r2SCAN+rVV10 run on Rb2NbVH6 (space group P-3m1) finished: E_f = -0.23 eV atom⁻¹
r2SCAN+rVV10 run on Ba2RhIrN2 (space group I4/mmm) finished: net magnetization = 0.00 μB/atom
r2SCAN run on CsRbSr2F6 (space group Fm-3m) finished: net magnetization = 0.00 μB/atom
r2SCAN run on Sr2CaF6 (space group Immm) (remark: without LO-TO splitting) finished: highest Γ-point phonon frequency = 352 1/cm
r2SCAN run on Sr2YbRuO6 (space group P21/c) finished: energy release (−ΔE) on reactive uptake of CO2 = 1.61 eV per molecule, gravimetric CO2 uptake in the first step = 13.4 %
r2SCAN run on Ag5BeF4 (space group P4/n) finished: cell volume per atom = 14.9 Å³/atom
r2SCAN+U run on Rb2KCrO4 (space group P-1) finished: cell volume per atom = 19.0 Å³/atom
HSE06 run on ordered Mg0.25Zn0.75Te (space group I-42m) finished: calculated energy band gap = 2.46 eV [experimental value: Mg0.25Zn0.75Te (alloy, F-43m): band gap 2.4 eV (UV-vis-NIR transmittance)]
r2SCAN+U run on Ba9Cr8Si4O30 (space group R32) finished: maximum magnetic moment on an individual atom = 2.37 μ_B, μ_0M = 0.00 T, E(lowest non-FM order) − E(FM) = -76.4 meV per magnetic atom
PET-OMat corrected by r2SCAN, by classical dynamics run on TbCuO2 (space group P63/mmc), temperature: 1200 finished: average linear CTE (300–1200 K, MD with a DFT-corrected MLIP) = 5.4 ppm/°C
PBE run on Cs2OsO5 (space group P63/mmc), NSP calculation finished: mass density = 4.75 g/cm^3, cohesive energy (E_coh) = 4.59 eV atom⁻¹
HSE06 run on thortveitite-type magnesium pyroarsenate finished: cell volume per atom = 11.8 Å³/atom [experimental value: volume 11.77 Å³/atom (diffraction)]
r2SCAN+rVV10 run on RuTcBr2Cl4 (space group C2/m) finished: net magnetization = 0.00 μB/atom
r2SCAN+rVV10 run on Mg(BF4)2 (space group P-3m1) finished: mass density = 2.68 g/cm^3, E_hull (compound itself excluded from the hull) = -45 meV/atom, cohesive energy (E_coh) = 5.27 eV atom⁻¹
PBE run on DyMg7 (space group R-3m) finished: shear modulus = 12 GPa, Young modulus = 33 GPa
HSE06 run on ZrSe2I2 (space group C2/m) finished: calculated energy band gap = 1.91 eV
r2SCAN run on RbFe2Pd2As2 (space group C2/m) finished: maximum magnetic moment on an individual atom = 3.08 μ_B, μ_0M = 0.00 T, Fermi-level spin polarization magnitude = 0.0 %, E(lowest non-FM order) − E(FM) = -9 meV per magnetic atom
r2SCAN run on BaIn2Te4 (space group Cccm), temperature: 300 finished: highest principal lattice thermal conductivity (LTC) at 300 K from an r2SCAN phonon BTE calculation = 1.79 W/mK, κ_L (avg., isotopically pure, 300 K, r2SCAN-BTE) = 1.26 W/mK, four-phonon (4ph) share of scattering among the phonons responsible for heat transport at 300 K from the Peierls–Boltzmann equation in r2SCAN = 9 %, phonon mean free path at 50% cumulative lattice thermal conductivity at 300 K (BTE, r2SCAN) = 25.2 nm, r2SCAN-BTE κ_l ∥ a at 300 K = 1.79 W/mK, b-axis κ_l at T = 300 K obtained by solving the BTE with the r²SCAN functional = 0.98 W/mK
r2SCAN+rVV10 run on Cs5AuP2 (space group R-3m) finished: shear modulus = 8 GPa, Young modulus = 20 GPa
r2SCAN run on V2Be3B (space group Cmcm) finished: shear modulus = 188 GPa, Young modulus = 431 GPa
r2SCAN run on NaV7O8 (space group Fmm2) finished: maximum magnetic moment on an individual atom = 2.10 μ_B, μ_0M = 0.00 T, E(lowest non-FM order) − E(FM) = -328 meV per magnetic atom
r2SCAN run on CsAsTeO6 (space group P6322) finished: cell volume per atom = 16.7 Å³/atom
r2SCAN run on LaOsTcO6 (space group P-31c) finished: cell volume per atom = 13.7 Å³/atom
r2SCAN run on ordered CrAs0.5P1.5 (space group C2/m) finished: mass density = 4.78 g/cm^3, E_hull (compound itself excluded from the hull) = 39 meV/atom, cohesive energy (E_coh) = 3.70 eV atom⁻¹